DFT results

Measurements on C2N2 (Pbca) find a highest zone-centre phonon of 2340 cm⁻¹ (20 K, Raman spectroscopy). C$_2$N$_2$ (dicyanogen) (Pbca) was studied in rVV10 (remark: without LO-TO splitting), where its highest zone-center phonon equals 2313 cm-1.
In the lab, AgAlO2 (3-layer polytype, R-3m) shows a highest zone-centre phonon of 711 cm⁻¹ (powder, Raman). Within HSE06 hybrid DFT, orthorhombic silver aluminate (remark: without LO-TO splitting) is found to have a highest zone-center phonon of 866 cm-1.
Within r2SCAN meta-GGA, L21 ScPd$_2$In (remark: without LO-TO splitting) is found to have a highest zone-center phonon of 211 cm-1.
Experimentally, BaSi2 (orthorhombic, Pnma) has a highest zone-centre phonon of 486 cm⁻¹ (film, Raman microscopy). Within r2SCAN meta-GGA, EuGe2-type barium disilicide (ε_[0001] = +1.2%, uniaxial) (remark: without LO-TO splitting) is found to have a highest zone-center phonon of 402 cm-1.
ordered CdS$_{0.5}$Te$_{0.5}$ (Pmn2$_1$) (external pressure of 1.5 GPa) was studied in Stillinger-Weber (force field) (remark: without LO-TO splitting), where its highest zone-center phonon equals 367 cm-1.
Within DFT (PBEsol), MoSi2-type Zr2Pd (I4/mmm) (remark: without LO-TO splitting) is found to have a highest zone-center phonon of 229 cm-1.
BaLaPd2 (P4/mmm) was studied in WC (remark: without LO-TO splitting), where its highest zone-center phonon equals 136 cm-1.
Within r2SCAN meta-GGA, YGa3N4 (R3m) (remark: without LO-TO splitting) is found to have a highest zone-center phonon of 739 cm-1.
HfZr$_2$Al (P4/mmm) was studied in DFT (PBEsol) (remark: without LO-TO splitting), where its highest zone-center phonon equals 253 cm-1.
Within HSE06 hybrid DFT, InAsO$_4$ (indium arsenate) (I4$_1$/a) (remark: without LO-TO splitting) is found to have a highest zone-center phonon of 834 cm-1.
Within rVV10, Hf$_2$ZrS$_3$Se$_3$ (P3m1) (external pressure of 1 GPa) (remark: without LO-TO splitting) is found to have a highest zone-center phonon of 314 cm-1.
Measurements on CoSi (P213) find a highest zone-centre phonon of 420 cm⁻¹ (single crystal, infrared reflectivity). Within GFN1-xTB (tight binding), CoSi (cobalt monosilicide) (Pnma) (remark: doubtful: it relaxed to a cell whose proportions differ from the given one's by over 8%; without LO-TO splitting) is found to have a highest zone-center phonon of 409 cm-1.
Within PET-MAD-S 1.6 (machine-learned potential), Ga$_5$N$_3$P$_2$ (R3m) (remark: without LO-TO splitting) is found to have a highest zone-center phonon of 668 cm-1.
Pd$_2$Cu (I4/mmm) (lattice fixed to that of Au$_2$Cu) was studied in r2SCAN meta-GGA (remark: without LO-TO splitting), where its highest zone-center phonon equals 164 cm-1.
Within rVV10, Pb$_5$SnS$_5$Te (P3m1) ((11$\bar{2}$0) in-plane biaxial strain of -2%) (remark: without LO-TO splitting) is found to have a highest zone-center phonon of 233 cm-1.
Experiment gives Pb0.5Sn0.5Te (alloy, cubic rocksalt, Fm-3m) a highest zone-centre phonon of 41.13 cm⁻¹ (300 K, inelastic neutron scattering). PbSnTe$_2$ (R3m) was studied in HSE06 hybrid DFT (remark: without LO-TO splitting), where its highest zone-center phonon equals 139 cm-1.